Calculated properties

[r²SCAN+rVV10] sodium tetrachlorobismuthate (space group P2/c): enthalpy of formation = -1.53 eV atom⁻¹
[r²SCAN+DMFT at 600 K with a fixed double counting] Heusler Co2ZrSn (space group Fm-3m), double counting: fixed, bands: r2scan, kelvin: 600: sensitivity of the electrical resistivity to a factor-of-ten decrease in the assumed scattering rate = 26 %, electronic contribution to the thermal conductivity of the paramagnetic phase at 600 K (DMFT) = 6.7 W/m-K
[r2SCAN meta-GGA] Au4Ag3Pd5 (space group P-4m2): ΔE vs. competing phases = -5 meV/atom
[r²SCAN+rVV10] tetragonal silver indium sulfide: net spin moment = 0.00 μ_B/atom
[r2SCAN meta-GGA] Y5CN4 (space group I4/mmm): K_0 = 158 GPa
[r²SCAN+rVV10] Bi2Mg2Ba (space group P-3m1): mean atomic volume = 33.8 Å³/atom; vs experiment: volume = 33.63 Å³/atom (diffraction)
[r2SCAN meta-GGA] NaSrLaZn3O6 (space group P1): shear modulus of elasticity = 31 GPa, E = 85 GPa
[HSE06 hybrid DFT] InS4 (space group I-4): calculated smallest valence-to-conduction band separation at the same k-point = 2.82 eV, ρ_calc = 2.06 g/cc, ΔE vs. competing phases = 208 meV/atom
[r2SCAN meta-GGA] ReCa2C2 (space group Pnma): net spin moment = 0.00 μ_B/atom
[r²SCAN+U] U2Ra2O7 (space group Cmcm): enthalpy of formation = -3.44 eV atom⁻¹
[r2SCAN meta-GGA] Mg4P6N12Te (space group I-43m), (110) surface: ionization potential = 4.93 eV
[r2SCAN meta-GGA] ε-Cu3Sn (space group Pmmn): shear modulus of elasticity = 46 GPa, E = 122 GPa; vs experiment: shear modulus = 46.7 GPa (ultrasonic pulse-echo), Young's modulus = 123.2 GPa (ultrasonic pulse-echo)
[r²SCAN+rVV10] CdAg2GeTe4 (space group I-4), temperature: 300: LTC in the direction of easiest heat flow at 300 K from the phonon Boltzmann equation at the r2SCAN level = 0.79 W/m-K, direction-averaged phonon thermal conductivity of the isotopically pure crystal at 300 K from the Boltzmann transport equation with r2SCAN = 0.78 W/m-K, relative weight of four-phonon processes in the scattering of heat-conducting phonons at 300 K (r2SCAN Boltzmann transport) = 32.2 %, κ-weighted median phonon MFP (r2SCAN, BTE, 300 K) = 24.3 nm, κ_ph,a (300 K, r2SCAN BTE) = 0.79 W/m-K, lattice thermal conductivity along the b axis at 300 K (BTE, r2SCAN) = 0.79 W/m-K
[r²SCAN+rVV10] TlSbSeS (space group P-1): shear modulus of elasticity = 10 GPa, E = 26 GPa
[r2SCAN meta-GGA] Mo3HgY4O16 (space group P2/c): mean atomic volume = 12.9 Å³/atom
[r²SCAN+rVV10] Mn6Ag2TlCsTe8 (space group Pmc21): mean atomic volume = 32.8 Å³/atom
[r2SCAN meta-GGA] Fe7GaTe8 (space group C2): shear modulus of elasticity = 10 GPa, E = 25 GPa
[r2SCAN meta-GGA] TiV2AlC2 (space group P63/mmc): enthalpy of formation = -0.73 eV atom⁻¹
[r²SCAN+rVV10] Ag2BaGeTe4 (space group I222): enthalpy of formation = -0.59 eV atom⁻¹
[HSE06+D3] zirconium diiodide (space group P63/mmc): enthalpy of formation = -1.06 eV atom⁻¹; vs experiment: ZrI2 (phase not stated): formation enthalpy = -259.41 kJ/mol (298 K)
[r2SCAN meta-GGA] W9N(100) surface (space group Amm2): surface formation energy = 1.83 J/m²
[r²SCAN+rVV10] ordered Ge0.5Si0.5Te (space group R3m): mean atomic volume = 26.0 Å³/atom
[r²SCAN+U+rVV10] CuNOF6(001) surface (space group C2) (remark: perhaps lowered by a distortion): surface formation energy = 0.05 J/m²
[G₀W₀@r²SCAN (with r²SCAN's spin-orbit coupling added)] SrB2O4 (space group P21/c): calculated E_g^dir (G0W0+SOC) = 9.50 eV, calculated ΔE_g (direct minus fundamental, SOC-corrected G0W0) = 0.00 eV